{"formula": "monoclinic Bi2Se2S", "sg": "P2/m", "xc": "PBE0@PBE", "calculated band gap [eV]": 1.37}
{"formula": "tetragonal Sr2Cu6P5", "sg": "I4/mmm", "case": "As_P (site 3 of 3), with 10% arsenic", "xc": "DFT-LDA", "DOS within ~0.4 eV of E_F [states/eV per atom]": 0.212}
{"formula": "trigonal NiGa2S4", "sg": "P-3m1", "case": "freestanding sheet, 2L", "xc": "PBE+D3(BJ)", "remark": "not the ground state; doubtful: the gap is so narrow that the bands may be crossed or inverted", "calculated band gap [eV]": 0.10, "expt.": "bulk NiGa2S4 (trigonal layered, P-3m1): optical gap = 1.5 eV (single crystal, reflectance with Kramers-Kronig analysis)"}
{"formula": "rhombohedral ordered Cd0.5Zn0.5Te", "sg": "R3m", "case": "(11-20) surface plane, thickness t = 8.9 Å", "xc": "GGA-PBEsol", "mean nearest-neighbour distance [Å]": 2.638, "extent of the slab's atomic coordinates along the surface normal [Å]": 7.425, "shortest interatomic distance d_min [Å]": 2.578}
{"formula": "Tl", "sg": "P63/mmc", "case": "(0001) surface, 11.1 Å film", "xc": "GGA-PBE", "E_vac − E_F [eV]": 3.43, "expt.": "Tl (P63/mmc): work function = 4.02 eV"}
{"formula": "GeSi5N8", "sg": "I-4", "case": "neutral N vacancy (next to 3 Si), 28-atom cell, from the pure elements", "xc": "SevenNet-0 (machine-learned potential)", "E_form [eV]": 5.04}
{"formula": "tetragonal Ta3B2", "sg": "P4/mbm", "case": "neutral C_i, boron-rich, 30 atoms/cell", "xc": "GGA-PBE", "E_form [eV]": 1.81}
{"formula": "hcp Ni", "sg": "P6_3/mmc", "xc": "LAK", "DOS within ~0.4 eV of E_F [states/eV per atom]": 1.138, "spin polarization near the Fermi level [%]": -77.57, "largest on-site spin moment [Bohr magnetons]": 0.791, "expt.": "Ni (fcc, Fm-3m): ordered moment = 0.6 μB (for Ni, 0 K, neutron diffraction)"}
{"formula": "monoclinic TaNb2VP4", "sg": "Cm", "xc": "DFT-LDA", "remark": "doubtful: it includes the strain energy of another functional's geometry", "excess enthalpy over a mechanical mixture of Cm TaNb3P4 and Cm TaV3P4 [meV/atom]": 15.66}
{"formula": "LuGaO3", "sg": "C2/m", "case": "(001) surface, 6.0 Å film", "xc": "PBE+D3(BJ)", "remark": "doubtful: it includes the strain energy of another functional's geometry", "specific surface energy [J m-2]": 1.56}
{"formula": "orthorhombic BiSbS2I2", "sg": "Pmn2_1", "case": "freestanding sheet, 1-layer slab", "xc": "PBE+D3", "formation energy per atom [eV per atom]": -0.44}
{"formula": "monoclinic NbSnSe2S2", "sg": "P2/m", "xc": "DFT-LDA", "remark": "doubtful: it includes the strain energy of another functional's geometry", "excess enthalpy over a mechanical mixture of P2/m NbSnS4 and P2/m NbSnSe4 [meV/atom]": -1.476}
{"formula": "SnSi2O6", "sg": "C2", "case": "neutral Sn vacancy, 36-atom cell, from the pure elements", "xc": "MACE-MPA-0 (machine-learned potential)", "E_form [eV]": 11.49}
{"formula": "anatase TiO2", "case": "Ga_Ti, 1 in every 10 substituted", "xc": "GGA-PBEsol", "ΔE_sub [eV]": 6.04}
{"formula": "NaBH4", "sg": "P42/nmc", "case": "(001) surface, 11.6 Å film", "xc": "HSE06 hybrid DFT", "calculated minimum direct energy gap [eV]": 6.919}
{"formula": "monoclinic ordered Hf0.5Zr0.5SeTe", "sg": "P2/m", "case": "freestanding sheet, 2L", "xc": "GGA-PBE", "E_vac − E_F [eV]": 4.92}